First-principles data

| formula | symmetry | system | method | remark | result | experiment |
|---|---|---|---|---|---|---|
| YZrZn<sub>2</sub> | Fm-3m, cubic | - | hybrid DFT (HSE06) | - | atomic volume 20.6 Å^3/atom | - |
| CaPbCl<sub>4</sub> | P4/mmm, tetragonal | - | DFT (PBEsol) | - | elastic constant C<sub>13</sub> 23.82 GPa; elastic constant C<sub>33</sub> 85.07 GPa; elastic constant C<sub>44</sub> 6.35 GPa; Voigt-Reuss-Hill Poisson ratio ν<sub>VRH</sub> 0.363; longitudinal sound velocity v<sub>l</sub> (polycrystalline) 3.816 km s⁻¹; v<sub>t</sub> (polycrystal) 1.769 km s⁻¹ | - |
| BaSr2Mg | P4mm | - | DFT (PBEsol) | - | bulk modulus B<sub>0</sub> 14 GPa | - |
| Rb2SrMgBi2 | P-4m2 | on the lattice of Cs2SrMgBi2 | DFT (PBEsol) | - | calculated E<sub>g</sub> 0.39 eV | - |
| WPt2Ni | I-4m2 | - | DFT (r2SCAN) | - | atomic volume 14.1 Å^3/atom | - |
| BaLu3 | P4/mmm | - | DFT (PBEsol) | - | minimum optical phonon frequency ω<sub>min</sub> at the Γ point (imaginary modes negative) 20.08 cm^-1 | - |
| Ti<sub>6</sub>PtSn<sub>2</sub> | P-62m, hexagonal | - | DFT (r2SCAN) | - | DOS within ~0.2 eV of E<sub>F</sub> 0.860 states/eV per atom | - |
| Sc<sub>2</sub>C | P-3m1, trigonal | +1% biaxial strain in the (0001) plane | PET-OMat-S (machine-learned potential) | - | E(ε) − E(0) 2.469 meV per atom; average in-plane stress (σ<sub>xx</sub> + σ<sub>yy</sub>)/2 (tensile > 0) 2.171 GPa | - |
| Na<sub>2</sub>PtS<sub>2</sub> | Cmc2<sub>1</sub>, orthorhombic | - | evGW0@PBEsol | - | calculated E<sub>g</sub> (direct) 2.944 eV | - |
| Sn<sub>2</sub>Ge<sub>5</sub>C | Cmm2, orthorhombic | +1.6% biaxial strain in the (100) plane, other dimensions held | DFT (PBEsol) | - | DOS within ~0.2 eV of E<sub>F</sub> 0.182 states/eV per atom; E(ε) − E(0) 5.706 meV per atom; average in-plane stress (σ<sub>xx</sub> + σ<sub>yy</sub>)/2 (tensile > 0) 2.380 GPa | - |
| HfZrSn<sub>2</sub>S<sub>8</sub> | C2/m, monoclinic | - | r2SCAN+D3(BJ) | - | ΔH<sub>f</sub> -1.18 eV atom⁻¹ | - |
| Ag<sub>7</sub>Pt | Fm-3m, cubic | on the lattice of Rh7Pt | HSEsol | - | calculated E<sub>g</sub> 0.00 eV | - |
| Ag<sub>2</sub>Bi<sub>2</sub>S<sub>3</sub>Se | C2, monoclinic | on the lattice of Ag2Tl2S3Se | DFT (PBEsol) | without LO-TO splitting | highest-frequency Γ mode without LO–TO splitting 300 cm^-1 | - |
| CaCdAsH | P6<sub>3</sub>mc, hexagonal | +0.5% uniaxial strain along [11-20] | DFT (PBEsol) | - | atomic volume 19.6 Å^3/atom | - |
| Li<sub>2</sub>InGaS<sub>4</sub> | I-4, tetragonal | - | hybrid DFT (HSE06) | - | minimum optical phonon frequency ω<sub>min</sub> at the Γ point (imaginary modes negative) 104.6 cm^-1 | - |
| TaMo | Fd-3m | - | DFT (r2SCAN) | - | electron-phonon coupling strength λ 0.447; mean free path of electrons at 300 K 9.901 nm | - |
| MgPd<sub>2</sub>Cu | P4/mmm, tetragonal | - | DFT (PBEsol) | - | elastic constant C<sub>13</sub> 113.8 GPa; elastic constant C<sub>33</sub> 186.3 GPa; elastic constant C<sub>44</sub> 87.66 GPa; polarization-averaged intraband plasma energy 5.213 eV; bare in-plane plasma frequency ω<sub>p</sub>,ab 5.455 eV; c-axis unscreened plasma energy 4.691 eV | - |
| BaAgSi<sub>6</sub> | P4/mmm, tetragonal | - | DFT (PBEsol) | - | density 4.502 g/cc; average nearest-neighbor distance 2.561 angstrom; lattice parameter a 4.731 angstrom; length of lattice vector c 6.817 angstrom; mean Si-site bond distance (CN = 5) 2.551 angstrom | - |
| FeB<sub>2</sub> | Pmmn, orthorhombic | - | DFT (r2SCAN) | - | minimum optical phonon frequency ω<sub>min</sub> at the Γ point (imaginary modes negative) 204.9 cm^-1 | - |
| HfSi<sub>6</sub>C<sub>2</sub>Ge<sub>5</sub> | R3m, rhombohedral | - | hybrid DFT (HSE06) | - | DOS within ~0.4 eV of E<sub>F</sub> 0.084 states/eV per atom | - |
| C<sub>6</sub>H<sub>4</sub>ClNO<sub>2</sub> | P1, triclinic | at 3 GPa | rVV10 | - | atomic volume 9.5 Å^3/atom | C6H4ClNO2 (P1) at ambient pressure: volume = 11.08 Å³/atom (90 K, diffraction) |
| Zn<sub>5</sub>S<sub>2</sub>SeTe<sub>2</sub> | Cm, monoclinic | - | DFT (PBEsol) | - | elastic Debye temperature θ<sub>D</sub> 273.3 K | - |
| ZrTiS4 | Imma | - | hybrid DFT (HSE06) | - | ΔH<sub>f</sub> -1.58 eV atom⁻¹ | - |
| GeSb<sub>2</sub>Te<sub>4</sub> | R3m, rhombohedral | +2% biaxial strain in the (0001) plane, other dimensions held | r2SCAN+rVV10 | without LO-TO splitting | highest-frequency Γ mode without LO–TO splitting 177 cm^-1 | GeSb2Te4 (alloy, R-3m): highest zone-centre phonon = 172.5 cm⁻¹ (film, Raman scattering at 633 nm) |